Simulation summary

crystal	symmetry	theory	remark	V/N [Å³/atom]	measured
Ga1 S3 Sb3 Se1 Te2	Cm	vdW-DF-C09	-	25.7	-
CuPt-ordered GaAs0.5Sb0.5	-	MACE-MPA-0 (machine-learned potential)	-	26.8	-
Fe2P-type Pt2Ge	P-62m	DFT-PBEsol	-	15.2	-
TaNbB4	Immm	SevenNet-l3i5 (machine-learned potential)	-	9.3	-
Si2N2O	Cmc21	DFT (r2SCAN)	-	11.9	volume = 11.76 Å³/atom (diffraction)
Ti4CS	F222	DFT-PBE	-	15.5	-
Se1 Sn3 Te2	C2/m	DFT-PBEsol	-	29.3	-
Al3 Cu1	P-3m1	SevenNet-0 (machine-learned potential)	doubtful: it relaxed to a cell whose proportions differ from the given one's by over 8%	15.2	-
In2GaP3	Cmc21	DFT-PBE	-	24.4	-
Cd3 Hg3 S3 Se1 Te2	P31m	RPBE	-	31.7	-
Ag1 Cu2 Hg1 La4 Sb8	I-42m	DFT-PBE	-	26.4	-
Hg1 Mg1 O6 Si2	R3	MACE-MPA-0 (machine-learned potential)	-	10.2	-